## chalcopyrite AgAlS2 in I-42d
r2SCAN+D4 results
energy of formation: -0.91 eV per atom

## Eu3S4 in I-43d
optB88-vdW results
volume: 22.4 Å³ per atom
measured: volume = 20.52 Å³/atom (diffraction)

## cubic Sc2O3 in Ia-3
r2SCANh results
energy of formation: -3.90 eV per atom
measured: formation enthalpy = -1918.8 kJ/mol (298 K)

## AsSeI in P2_1/c, on the r2SCAN+rVV10 structure
HSE06 with spin-orbit coupling results
theoretical band gap: 1.99 eV

## B1 FeO
AM05 results
remark: in its own antiferromagnetic order
net moment: 0.00 μB per atom

## C15 ScNi2
B3LYP results
lattice constant a: 6.924 Å
measured: a = 6.906 Å (diffraction)

## Ta5Ge3 in I4/mcm
MS2 results
lattice constant a: 6.585 Å
lattice constant c: 11.936 Å
measured: a = 6.6, c = 12.01 Å (α, tetragonal)

## antifluorite K2Se
r2SCAN+rVV10 results
volume: 37.0 Å³ per atom
measured: volume = 37.69 Å³/atom (diffraction)